Relaxed structures from a DFT study of Na on Zn's site in ZnO (P63mc)

They can include metastable forms and reference structures, such as a clean host or a free molecule. Learned potentials proposed many of the starting structures, and made any amorphous part.

A periodic cell (NaO36Zn35, charge +1, net moment 2 μB), relaxed in DD-RSH-CAM with forces of up to 0.13 eV/Å left:
72
Lattice="9.7064 0 0 4.8532 8.406 0 0 0 10.4233" pbc="T T T"
Na 9.704 1.798 0.024
Zn 9.717 7.466 0
Zn 6.346 1.936 0.078
Zn 7.98 4.747 0.079
Zn 11.455 4.71 0.053
Zn 12.962 7.328 0.052
O 3.252 1.865 1.964
O 6.48 1.868 2.004
O 4.867 4.667 1.962
O 8.099 4.667 2.007
O 11.334 4.664 1.987
O 6.49 7.472 1.964
O 9.721 7.47 1.967
O 12.949 7.477 1.984
O 9.696 1.879 2.162
Zn 1.628 0.937 2.611
Zn 4.847 0.921 2.612
Zn 3.258 3.719 2.607
Zn 6.469 3.74 2.635
Zn 4.881 6.537 2.598
Zn 11.321 6.54 2.617
Zn 8.102 6.556 2.614
Zn 8.093 0.933 2.67
Zn 9.718 3.735 2.669
O 1.651 0.92 4.594
O 4.863 0.928 4.577
O 3.26 3.739 4.575
O 6.474 3.744 4.593
O 4.871 6.532 4.566
O 8.106 6.545 4.578
O 11.332 6.54 4.579
O 8.081 0.919 4.651
O 9.722 3.751 4.653
Zn 9.738 1.851 5.148
Zn 3.254 1.872 5.196
Zn 6.454 1.88 5.192
Zn 4.862 4.678 5.217
Zn 8.083 4.69 5.192
Zn 11.365 4.68 5.189
Zn 12.96 7.437 5.188
Zn 6.486 7.465 5.199
Zn 9.717 7.474 5.208
O 9.723 1.845 7.184
O 3.262 1.876 7.165
O 6.462 1.876 7.177
O 4.866 4.666 7.198
O 8.087 4.667 7.181
O 11.358 4.667 7.179
O 6.486 7.444 7.169
O 12.951 7.433 7.175
O 9.722 7.471 7.188
Zn 8.08 0.911 7.576
Zn 9.724 3.73 7.588
Zn 1.668 0.906 7.78
Zn 4.851 0.929 7.8
Zn 3.258 3.722 7.806
Zn 6.476 3.735 7.8
Zn 4.876 6.532 7.803
Zn 8.102 6.54 7.796
Zn 11.325 6.529 7.794
O 7.837 0.79 9.662
O 1.75 0.865 9.709
O 9.71 4.01 9.676
O 4.89 0.915 9.785
O 3.263 3.723 9.796
O 6.494 3.729 9.797
O 4.879 6.54 9.794
O 8.125 6.517 9.78
O 11.337 6.523 9.786
Zn 3.242 1.836 10.41
Zn 4.871 4.673 10.416
Zn 6.514 7.487 10.41
